| compound | symmetry | system | experiment | method | remark | volume per atom [A^3/atom] |
|---|---|---|---|---|---|---|
| γ′-TiCo3 | - | - | volume = 11.38 Å³/atom (diffraction) | EAM (force field) | - | 13 |
| monoclinic ordered Si2.5Ge0.5N4 | #6 | - | - | r²SCAN | - | 11 |
| Lu2O3 | R-3 | - | Lu2O3 (I213): volume = 13.94 Å³/atom (diffraction) | GGA-PBE | doubtful | 15 |
| orthorhombic KNaCoF4 | #42 | - | - | r²SCAN | doubtful: the cell isn't fully relaxed | 14 |
| BaSn2P2 | I4/mmm | - | - | PW91 | - | 29 |
| hexagonal ScB3N4 | #187 | - | - | PBE+D3(BJ) | - | 11 |
| tetragonal LiAgCl2 | #123 | - | - | PET-OMat-S (machine-learned potential) | - | 19 |
| orthorhombic Ti3V2N5 | #71 | -1.5% strain applied along the [100] axis | - | GGA-PBEsol | - | 9 |
| HgZnSeTe | Amm2 | - | - | GGA-PBEsol | - | 25 |
| orthorhombic Hf3GeO8 | #65 | under an applied pressure of 9 GPa | - | r²SCAN | - | 10 |
| hexagonal TiMoSe4 | #187 | +2% strain applied along the [0001] axis | - | PBE+D3(BJ) | - | 21 |
| monoclinic Sb4GaVO10 | #8 | -2.4% biaxial strain parallel to (001) | - | GGA-PBE | - | 15 |